Computed values

When alpha-GaAsO4 is calculated with r2SCANh, Reuss's bound, as under hydrostatic pressure, the bulk modulus B is 36 GPa. We ran HSE06 hybrid DFT on marcasite-type FeSe2 (Pnnm) and found that its lattice constant a is 4.754 angstrom, its cell parameter along the b axis is 5.778 angstrom and its unit-cell edge length c is 3.610 angstrom. As measured, FeSe2 (Pnnm) has a = 4.783, b = 5.777, c = 3.579 Å (50 K, diffraction, on the paper's own axes). We ran evGW0 on zirconium tungsten oxide (ZrW2O8) (P2_13, #198) (single point on the r2SCAN geometry) and found that its theoretical band gap Eg is 6.35 eV. Experimentally, it has an optical gap of 4.0 eV (at an unstated temperature). When indium phosphide (InP) is calculated with DFT-LDA, the longitudinal sound speed cl is 4.88 km/s, the speed of sound (shear) is 2.63 km/s and the θ_Debye is 297 K. Measurements on it find a longitudinal speed of sound of 5.13 km/s (zincblende, 300 K), a transverse speed of sound of 3.1 km/s (zincblende, 300 K) and a Debye temperature of 321 K (zincblende, 300 K). When BN (F-43m, #216) is calculated with revPBE, the elastic stiffness coefficient c33 is 763 GPa, the elastic stiffness coefficient c44 is 431 GPa and the elastic stiffness coefficient c66 is 431 GPa. Experimentally, it has a C44 of 480 GPa (cubic). We ran HSE06+D3 on monoclinic Ti2Nd2O7 (P2_1, #4) and found that its clamped-ion dielectric permittivity ε(∞) is 4.70. When K2Mn(SO4)2·2H2O (P-1, #2) (after r2SCAN+U structural relaxation) is calculated with PBE0, the theoretical band gap Eg is 6.66 eV. We ran PBE0 on zircon-type ZrSiO4 and found that its static dielectric constant ε0 is 12.0. In experiments on ZrSiO4 (I41/amd), the static permittivity is 12 (zircon, 293 K). We ran r2SCAN0 on ferroelectric Sn2P2S6 (remark: it relaxed far from the starting structure) and found that its V/N is 25.0 Å^3/atom. In experiments on it, the volume is 22.86 Å³/atom (diffraction). We ran revPBE on Rb (Im-3m) and found that its V/N is 99.1 Å^3/atom. Experimentally, it has a volume of 88.56 Å³/atom (90 K, diffraction). When stannite SnCdCu2Se4 is calculated with r2SCAN+D4, the V/N is 24.2 Å^3/atom. In experiments on it, the volume is 24.26 Å³/atom (diffraction). We ran LAK on marokite (Mn2CaO4) and found that its lattice constant a is 3.191 angstrom, its cell parameter along the b axis is 10.135 angstrom and its unit-cell edge length c is 9.725 angstrom. In experiments on Mn2CaO4 (Pbcm), a = 3.147, b = 9.953, c = 9.672 Å (20 K, diffraction, on the paper's own axes). When filled skutterudite Fe4LaSb12 is calculated with PBE+D3, the Fe spin moment is 0.29 μ_B. When zirconium germanide (Zr5Ge3) (P6_3/mcm, #193) is calculated with r2SCAN0, the ΔEf is -0.95 eV atom⁻¹. When RbClO3 (R3m, #160) is calculated with B3LYP (remark: without LO-TO splitting), the highest-frequency Γ mode without LO–TO splitting is 943 1/cm. We ran RPBE on strontianite (SrCO3) and found that its V/N is 14.2 Å^3/atom. As measured, it has a volume of 12.84 Å³/atom (diffraction).